Calculated properties

| Crystal | Space group | Case | Theory | Remark | Result | experiment |
|---|---|---|---|---|---|---|
| Nb3C | Pmmn | interstitial B | DFT-r2SCAN | - | E_b of one added B atom -0.10 eV; ΔV_rel(B_i) 8.9 Å3; change in the cell's net magnetic moment due to a single boron interstitial 0.00 Bohr magnetons | - |
| Th₅GeSe₄ | Immm, no. 71 | - | r²SCAN+rVV10 | - | total magnetic moment per atom 0.00 μ_B/atom | - |
| PdCrTe4 | P2/m | - | r²SCAN+rVV10 | - | exfoliation energy 29.88 meV/Å² | - |
| InPF₆ | R3̄m, no. 166 | - | DFT-r2SCAN | - | ν of the most intense IR absorption 792 cm^-1; IR intensity of the strongest mode 1257 km/mol per formula unit; summed intensity of all IR-active modes per unit volume 21.55 km/mol per Å³; strength of the most intense infrared absorption line normalised to the summed strength of all lines 49 %; highest Γ-point phonon frequency without LO–TO splitting 804 cm^-1 | - |
| CdZn₂Se₃ | Cmc2₁, no. 36 | - | r²SCAN+rVV10 | - | mean atomic volume 24.2 Å³ per atom | - |
| Cu2BeSnTe4 | I-4 | (110) surface | the study of adsorption in HSE06 (starting from r²SCAN+rVV10's structures) | - | HSE06-calculated sulfur adsorption energy ΔE_S -0.02 eV | - |
| RbBi₂Br₇ | P1̄, no. 2 | - | r²SCAN+rVV10 | - | formation energy from the elements -1.07 eV atom⁻¹ | - |
| chalcopyrite silver gallium sulfide | - | - | DFT-PBEsol | - | shear modulus G 22 GPa; E-modulus 60 GPa | shear modulus = 19 GPa, Young's modulus = 52 GPa |
| yttrium orthoaluminate | Pnma, no. 62 | - | r²SCAN0 | - | theoretical minimum vertical gap between the valence and conduction bands 8.60 eV; density ρ 5.44 g cm⁻³; E_hull (compound itself excluded from the hull) -8 meV atom⁻¹ | density = 5.35 g/cm³ (perovskite, from unit-cell volume) |
| Nd₄Mg₃Os₂ | P2/m, no. 10 | (100)-oriented surface | DFT-r2SCAN | - | H adsorption energy (r2SCAN) -0.63 eV | - |
| Fe₃Rh₃Sn₂ | Pmmm, no. 47 | - | DFT-r2SCAN | - | bulk modulus B 172 GPa | - |
| VNi₅Cu₂ | I4/mmm, no. 139 | - | DFT-r2SCAN | - | shear modulus G 90 GPa; E-modulus 237 GPa | - |
| Na₂Hf₃Te₆ | C2/m, no. 12 | (001)-oriented surface | r²SCAN+rVV10 | - | surface energy σ 0.38 J m-2 | - |
| Sc₂Pt | Pnma, no. 62 | - | DFT-r2SCAN | - | mean atomic volume 20.3 Å³ per atom | volume = 20.24 Å³/atom (diffraction) |
| SmCuPb | P6₃mc, no. 186 | - | DFT-r2SCAN | - | formation energy from the elements -0.53 eV atom⁻¹ | - |
| ordered W₀.₂₅Mo₀.₇₅ | Fm3̄m, no. 225 | copper dissolved at low concentration | DFT-r2SCAN | - | Cu solution energy E_sol 1.15 eV; solution energy of Cu at the solubility limit 1.15 eV; lattice volume change per dissolved copper atom -3.4 Å3; Cu–vacancy binding energy 0.18 eV | - |
| Ag₈Cd₁₅Al₈TaO₃₂ | I4̄, no. 82 | - | DFT-r2SCAN | - | formation energy from the elements -1.67 eV atom⁻¹ | - |
| BaMg(SeO₃)₂ | P2₁/c, no. 14 | - | r²SCAN+rVV10 | - | shear modulus G 20 GPa; E-modulus 51 GPa | - |
| Zr2Co12P7 | P-6 | - | DFT-r2SCAN | - | total magnetic moment per atom 0.35 μ_B/atom | - |
| PtAu₃Ga₂ | Cmc2₁, no. 36 | - | DFT-r2SCAN | - | mean atomic volume 16.9 Å³ per atom | - |
| Ta₂NbAlB₈ | P6/mmm, no. 191 | - | DFT-r2SCAN | - | formation energy from the elements -0.54 eV atom⁻¹ | - |
| β-As2Te3 | R-3m | interstitial F | the study of a defect (r²SCAN+rVV10, against HSE06's band edges) | - | ΔE_f of the defect at midgap under optimal growth conditions for its formation 1.08 eV; interstitial formation energy at mid-gap (elemental reference) -1.98 eV | - |
| C14 TiMn₂ | - | double counting: fixed, kelvin: 600 | r²SCAN+DMFT at 600 K with a fixed double counting | - | percentage of magnetic-ion-derived states at the poorer edge of the DMFT gap E_g, reported as 0 if E_g is zero or set by a wide band 0.00 % | - |
| Mn₄FeGa | C2/m, no. 12 | NM calculation | DFT-r2SCAN | - | formation energy from the elements 0.51 eV atom⁻¹ | - |
| Mg4Mo2O9 | C2/c | (10-2) surface | DFT-r2SCAN | - | surface energy σ 0.95 J m-2 | - |
| Hf₃AsN | Cmcm, no. 63 | (010)-oriented surface | DFT-r2SCAN | - | surface energy σ 1.97 J m-2 | - |
| La₂Rh₂Zn₁₅ | C2/m, no. 12 | - | DFT-r2SCAN | - | total magnetic moment per atom 0.00 μ_B/atom | - |
| Zr5Ir3 | P63/mcm | - | DFT-r2SCAN | - | density ρ 11.10 g cm⁻³; cohesive energy E_c 7.04 eV atom⁻¹; DOS(E_F) 0.83 per eV per atom | - |
| MgBeSn₂P₄ | I4̄, no. 82 | lithium interstitial | a hydrogen-like model (on r²SCAN's band mass) | a hydrogen-like estimate | donor energy level below the bottom of the conduction band 0.03 eV; depth of the defect's deepest level from the nearer band edge 0.03 eV | - |
| RuAsTe | P2₁/c, no. 14 | - | DFT-r2SCAN | - | formation energy from the elements -0.48 eV atom⁻¹ | - |
| CsBi₄Se₇ | C2/m, no. 12 | - | DFT-r2SCAN | - | mean atomic volume 34.7 Å³ per atom | - |
| β1-Cu3Al | Fm-3m | - | DFT-r2SCAN | - | shear modulus G 43 GPa | - |